First-principles data

* corundum-type V2O3 (space group R-3c, #167), oxygen-site nitrogen (N(O)), 1/24 substitution: DFT (r2SCAN) lattice constant a 4.967 Å, lattice constant c 14.01 Å, mean distance from the doped site to its 4 nearest neighbours 1.964 Å, change in volume per atom -0.363 %
* Ra2SrPo3 (space group P-3m1, #164): DFT (PBEsol) (remark: doubtful) mean electron effective mass 0.35 m_e
* Ti3Zn2O(001) (space group P4132, #213), 8.4 Å thin film: DFT (r2SCAN) surface energy 2.12 J/m2
* In2Ga4P5As (space group P3m1, #156): r²SCAN+rVV10 calculated widest gap near the Fermi level 1.204 eV, calculated gap between filled and empty levels 1.204 eV
* B6C (space group R-3m, #166), carbon-site gallium (Ga(C)), 1/8 substitution: DFT (PBEsol) substitution energy 0.36 eV
* HgSbP (space group P3m1), (11-20) surface, 7.7 Å film: hybrid DFT (HSE06) electron affinity 3.91 eV
* La2AgSi3 (space group P-6m2), (11-20) surface, 8.4 Å film: hybrid DFT (HSE06) (remark: doubtful) density of states within about 0.2 eV of the Fermi level 0.493 states/eV per atom
* CdHgZnS3 (space group P21, #4): HISS calculated band gap 2.31 eV
* Ag2SnTiS4 (space group Pmn21, #31): DFT (LDA) volume 22.4 Å³/atom
* CaCl2 (space group Pbcn, #60): DFT (r2SCAN) lattice constant a 6.289 Å, lattice constant b 7.654 Å, lattice constant c 6.924 Å; vs experiment: a = 6.268, b = 7.619, c = 6.923 Å (cell quoted from ICSD 56769, on the paper's own axes)
* Pd3Ag2Sn (space group P2/m), (001) surface, 20.8 Å film: DFT (PBEsol) density of states within about 0.2 eV of the Fermi level 0.336 states/eV per atom
* K3PdH5 (space group P4/mbm, #127), neutral palladium monovacancy (V(Pd)), 36-atom simulation cell: LAK calculated widest gap near the Fermi level 2.814 eV, calculated gap between filled and empty levels 0.391 eV
* MgCdTe2 (space group C2/m), neutral Te vacancy (next to 4 Cd and 2 Mg), 48-atom cell: r²SCAN+SOC density of states within about 0.4 eV of the Fermi level 0.098 states/eV per atom
* ZrW2O8 (space group Pmn21, #31), oxygen-site selenium (Se(O)) (site 4 of 6), 1/32 substitution: hybrid DFT (HSE06) substitution energy 2.98 eV
* Ag2Cd4Tl2S7Cl (space group P1), middle pair: r²SCAN+D4 (remark: doubtful: it includes the strain energy of another functional's geometry) interaction energy of the pair (negative for attraction) -1.209 eV
* ZrBi (space group P213, #198): r²SCAN+rVV10+SOC (remark: doubtful: it includes the strain energy of another functional's geometry) formation energy -0.48 eV/atom